DFT results

- Ti3In3Al2 (space group P-62m): PBEsol heat of formation -0.23 eV atom⁻¹
- TiAl2 (space group Pmmn): PET-MAD-S 1.6 (machine-learned potential) heat of formation -0.20 eV atom⁻¹
- Ta5Al6 (space group Cmmm): PET-OMAD-S (machine-learned potential) heat of formation -0.19 eV atom⁻¹
- Ta3W2Mo2 (space group P-1): r²SCAN heat of formation -0.09 eV atom⁻¹
- InSbTe2 (space group R-3m): vdW-DF2 heat of formation -0.23 eV atom⁻¹
- Ga4TeSeS2 (space group Pm), sheet, 1 layer: r2SCAN+D3(BJ)-ATM heat of formation -0.62 eV atom⁻¹
- Mg2CdO3 (space group C2/c): vdW-DF-cx (remark: doubtful: it includes the strain energy of another functional's geometry) heat of formation -2.32 eV atom⁻¹
- Li7Mg5Ni4Ag2 (space group Cm): MACE-MPA-0 (machine-learned potential) heat of formation -0.04 eV atom⁻¹
- Zr2Pd2InBi (space group I-42d): LAK (remark: doubtful: it includes the strain energy of another functional's geometry) heat of formation -0.51 eV atom⁻¹
- KAgHfS3 (space group Cmcm): r²SCAN heat of formation -1.34 eV atom⁻¹
- montroydite (HgO) (space group Pnma): r2SCAN+D3(BJ) heat of formation -0.41 eV atom⁻¹; vs lab value: formation enthalpy = -90.83 kJ/mol (yellow, orthorhombic, 298 K)
- Ga4AlIn3As6Sb2 (space group Cm): r²SCAN heat of formation -0.35 eV atom⁻¹
- Fr3CsCuBr3 (space group Amm2): HSE06 heat of formation -1.31 eV atom⁻¹
- Ta3V3Pt2 (space group R32): MACE-MPA-0 (machine-learned potential) heat of formation -0.44 eV atom⁻¹
- LaAgOSe (space group P4/nmm): HSE06 heat of formation -2.15 eV atom⁻¹
- Nb2CuCS2 (space group P3m1): SevenNet-0 (machine-learned potential) heat of formation -0.71 eV atom⁻¹
- Bi2O2BrI (space group P4mm): HSE06+D3(BJ) (remark: doubtful: it includes the strain energy of another functional's geometry) heat of formation -1.21 eV atom⁻¹
- Y5AuTe4 (space group I4/m): HSE06 (remark: doubtful: it includes the strain energy of another functional's geometry) heat of formation -1.44 eV atom⁻¹
- Fe2SN3 (space group Pm): MACE-MPA-0 (machine-learned potential) (remark: doubtful: it relaxed to a cell whose proportions differ from the given one's by over 8%) heat of formation 0.24 eV atom⁻¹
- Ba6Mo3WO18 (space group R3): r²SCAN heat of formation -2.86 eV atom⁻¹
- RhPd (space group P3m1): HSE06 (remark: doubtful: it includes the strain energy of another functional's geometry) heat of formation 0.06 eV atom⁻¹
- Hf2TiVN4 (space group R-3m): SevenNet-l3i5 (machine-learned potential) heat of formation -1.59 eV atom⁻¹
- Sr6TiO8 (space group Fm-3m): OFR2 (remark: doubtful: it includes the strain energy of another functional's geometry) heat of formation -2.92 eV atom⁻¹
- Ca4InSb (space group P4/mmm): PET-MAD-S 1.6 (machine-learned potential) heat of formation -0.76 eV atom⁻¹
- Zr2TiS3Se3 (space group Cm): r2SCAN+D3(BJ) heat of formation -1.61 eV atom⁻¹
- Mo3WSe6S2 (space group Cm): rVV10 heat of formation -0.66 eV atom⁻¹
- Sc3AgRh2Ge3 (space group Amm2): HSE06 heat of formation -0.96 eV atom⁻¹
- Ga8P6AsSb (space group Amm2): r2SCAN+rVV10+SOC heat of formation -0.43 eV atom⁻¹
- vacancy-ordered double perovskite Rb2TiCl6 (space group Fm-3m): LDA heat of formation -2.05 eV atom⁻¹; vs lab value: formation enthalpy = -1778 kJ/mol (powder, 298.15 K, National Bureau of Standards evaluation of solution calorimetry and decomposition pressures)
- Ti2NbAl3 (space group P-3m1): r²SCAN (remark: doubtful: it includes the strain energy of another functional's geometry) heat of formation -0.31 eV atom⁻¹
- In2S3 (space group P21/m): HSE06 (remark: doubtful: it includes the strain energy of another functional's geometry) heat of formation -0.64 eV atom⁻¹; vs lab value: In2S3 (I41/amd): formation enthalpy = -355.8 kJ/mol (298 K)
- LaGaO3 (space group Imma): AM05 (remark: doubtful: it includes the strain energy of another functional's geometry) heat of formation -2.72 eV atom⁻¹